Sc₂ZrIn (No. 139) / DFT-PBEsol / cell volume per atom 21.8 A^3/atom
NbW4Mo2 (Fmm2) / DFT-r2SCAN / cell volume per atom 16.1 A^3/atom
Fe₄Rh₅Zn (No. 123) / DFT-PBEsol / cell volume per atom 13.1 A^3/atom
MnFeCo2Ni6 (P21/m) / PET-OMat-S (machine-learned potential) / cell volume per atom 11.1 A^3/atom
Fe₂BiSbO₈ (No. 71) / DFT-HSE06 (remark: not the ground state) / cell volume per atom 11.5 A^3/atom
Y₃ScRh₄Te₄ (No. 215) / mBEEF / cell volume per atom 21.9 A^3/atom
CaCo2Si2N (I4/mmm) / r2SCAN+rVV10 / cell volume per atom 13.4 A^3/atom
Li₄UO₅ (No. 87) / PBEsol+SOC / cell volume per atom 9.8 A^3/atom
Mg2Cd3Te5 (R3m) / PET-OMAD-S (machine-learned potential) / cell volume per atom 33.9 A^3/atom
Sc₂Rh₄TlAl (No. 123) / DFT-r2SCAN / cell volume per atom 15.8 A^3/atom
L10 VPt / BEEF-vdW / cell volume per atom 14.4 A^3/atom; vs measured: volume 14.08 Å³/atom (diffraction)
Na₂Li₂ZrS₃O (No. 8) / DFT-r2SCAN / cell volume per atom 17.7 A^3/atom
TiPdAu₂ (No. 59) / PET-OMat-S (machine-learned potential) / cell volume per atom 16.4 A^3/atom
TiTaPt₂AlCu₃ (No. 25) / EAM (force field) (remark: doubtful: it relaxed to a cell whose proportions differ from the given one's by over 8%) / cell volume per atom 14.2 A^3/atom
W₂Co₃CuNi₂ (No. 5) / DFT-PBEsol / cell volume per atom 11.7 A^3/atom
RbLiBr2 (Immm) / PET-OMAD-S (machine-learned potential) / cell volume per atom 30.6 A^3/atom; vs measured: RbLiBr2 (Cmcm): volume 31.56 Å³/atom (diffraction)
V₅Ru₆Zn (No. 65) / r2SCAN+SOC / cell volume per atom 13.3 A^3/atom
FeTaNbS₆ (No. 1) / vdW-DF-cx / cell volume per atom 17.9 A^3/atom
Li2CdSiS4 (I-4) / DFT-PBEsol / cell volume per atom 20.4 A^3/atom
scheelite-type praseodymium arsenate / DFT-PBEsol / cell volume per atom 12.5 A^3/atom
Yb₃Ag₂HgGe₃ (No. 38) / DFT-r2SCAN / cell volume per atom 21.1 A^3/atom
LaFeF₆ (No. 225) / DFT-HSE06 / cell volume per atom 19.4 A^3/atom
WNi₃ (No. 139) / MEAM (force field) / cell volume per atom 11.8 A^3/atom
BaPt2P3 (P21/c) / DFT-PBEsol / cell volume per atom 22.2 A^3/atom